DFT results

[HSEsol] ordered Sn0.2Si0.8 in C2/m: volume = 22.2 Å³/atom
[HSE06+D3(BJ)] Hf2GeS4Se2 in Cm, -1.5% uniaxial strain parallel to [010]: volume = 21.8 Å³/atom
[r2SCAN+SOC] Ta3Mo in P4/nmm: volume = 17.3 Å³/atom
[PET-MAD-S 1.6 (machine-learned potential)] Rb2BeCdAs2 in P-4m2: volume = 26.7 Å³/atom
[r2SCAN] KLaTi2O6 in C2/m, +1% uniaxial strain along [010]: volume = 17.0 Å³/atom
[vdW-DF] Au5Ag in P-6m2: volume = 19.3 Å³/atom
[optB88-vdW] Al2AsBi in C222: volume = 27.7 Å³/atom
[PET-MAD-S 1.6 (machine-learned potential)] hexagonal diamond silicon in P6_3/mmc, -0.5% uniaxial strain parallel to [0001]: volume = 20.1 Å³/atom; vs lab value: unstrained Si (Fd-3m): volume = 20.02 Å³/atom (298 K, diffraction)
[r2SCAN+SOC] MoVC in I-42d: volume = 11.9 Å³/atom
[MACE-MPA-0 (machine-learned potential)] TaNi2Si2 in I4/mmm: volume = 12.7 Å³/atom
[MS2] Y3PS2 in P-3m1: volume = 21.5 Å³/atom
[r2SCAN+SOC] PdGeTe in Pmn2_1: volume = 21.8 Å³/atom
[AM05] BiTeF in P6_3mc, (0001) plane strained biaxially by -1%: volume = 27.6 Å³/atom
[PBEsol] HfTiZnIn in P4mm, (001) plane strained biaxially by +1.2%: volume = 18.0 Å³/atom
[MS-B86bl] ordered Ti0.5Zr0.5Si in C2/m: volume = 16.5 Å³/atom
[PET-MAD-S 1.6 (machine-learned potential)] Hf2ZrRh in P4/mmm, +1.6% uniaxial strain along [110]: volume = 20.0 Å³/atom
[r2SCAN+rVV10] ZrNb2Si6 in C222: volume = 15.1 Å³/atom
[PET-OMAD-S (machine-learned potential)] HfO2 (hafnium oxide) in C2/m: volume = 14.3 Å³/atom; vs lab value: HfO2 (P21/c): volume = 11.53 Å³/atom (diffraction)
[r2SCAN] BaB2GeO6 in R-3: volume = 11.7 Å³/atom
[PBEsol] ordered Al0.5InGa0.5SSe2 in P1: volume = 25.5 Å³/atom
[WC] Mg2Cd2STe3 in Cm, at 1 GPa: volume = 30.2 Å³/atom
[MACE-MPA-0+D3(BJ) (machine-learned potential)] SeO2 (selenium dioxide) in P4_2/mbc, (001) plane strained biaxially by -1%: volume = 14.6 Å³/atom; vs lab value: unstrained SeO2 (P42/mbc): volume = 14.75 Å³/atom (286 K, diffraction)
[PET-OMAD-S (machine-learned potential)] tetragonal zircon bismuth vanadate, (001) plane strained biaxially by +1.5%: volume = 14.5 Å³/atom; vs lab value: unstrained BiVO4 (I41/amd): volume = 14.63 Å³/atom (diffraction)
[HSE03] MgSc2Zn in Fm-3m: volume = 20.9 Å³/atom